First-principles data

- HgMg3S2Te2 (R3m): PET-OMat-S (machine-learned potential) (remark: without LO-TO splitting) maximum zone-center phonon frequency (no LO-TO splitting) 351 1/cm
- ordered GaP$_{0.5}$As$_{0.5}$ (P3m1), +0.5% biaxial strain parallel to (0001): LDA calculated bandgap energy 0.67 eV; vs observed: unstrained GaP0.5As0.5 (alloy, F-43m): band gap 2.0 eV (300 K)